Calculated properties

Within DFT-LDA, PdCu2 (C2/m) is found to have a volume of 12.0 Å³ per atom. tetragonal Cd4SnSiO8 (I-4, tetragonal) was studied in MACE-MPA-0 (machine-learned potential), where its volume equals 15.3 Å³ per atom. Within PET-OMat-S (machine-learned potential), tetragonal magnesium sulfide (MgS) (P42/mnm, tetragonal) is found to have a volume of 24.1 Å³ per atom. Measurements on MgS (Fm-3m) find a volume of 17.61 Å³/atom (diffraction). tetragonal VTa (P4/nmm, tetragonal) was studied in MACE-MPA-0 (machine-learned potential), where its volume equals 15.9 Å³ per atom. Within DFT (PBEsol), tetragonal TaPt3 (P4/mmm, tetragonal) is found to have a volume of 15.5 Å³ per atom. In experiments on TaPt3 (Pmmn), the volume is 15.39 Å³/atom (diffraction). Within HISS, monoclinic BaSnAs (P21/m, monoclinic) is found to have a volume of 32.5 Å³ per atom. tetragonal Ba8Ge2AsP (I4/mmm, tetragonal) was studied in HSE06 hybrid DFT, where its volume equals 41.1 Å³ per atom. Be4SO3 (Amm2) was studied in SevenNet-0 (machine-learned potential), where its volume equals 8.8 Å³ per atom. cubic Zr6CuIn (Pm-3, cubic) was studied in r2SCAN meta-GGA, where its volume equals 21.2 Å³ per atom. tetragonal CaSnN2 (I-42d, tetragonal) was studied in PBEsol+D3(BJ) (remark: doubtful: it relaxed to a cell whose proportions differ from the given one's by over 8%), where its volume equals 15.0 Å³ per atom. Within SCAN+rVV10, orthorhombic ScZr2AgCu2Al3 (Amm2, orthorhombic) is found to have a volume of 17.0 Å³ per atom. Within PET-OMAD-S (machine-learned potential), monoclinic Ga2Al2As2PSb (P2, monoclinic) is found to have a volume of 23.6 Å³ per atom. orthorhombic LaLuAg2Cu2Zn6 (Imm2, orthorhombic) (ε_biax = +0.8% in the (010) plane) was studied in DFT (PBEsol), where its volume equals 17.0 Å³ per atom. rhombohedral SrPdBi2O6 (R3, rhombohedral) was studied in r2SCAN+D3(BJ)-ATM, where its volume equals 14.8 Å³ per atom. Within optPBE-vdW, BaZn2GeSn (I4mm) is found to have a volume of 24.9 Å³ per atom. trigonal tribarium diantimonide (Ba3Sb2) (P-3m1, trigonal) was studied in PET-OMat-S (machine-learned potential), where its volume equals 45.6 Å³ per atom.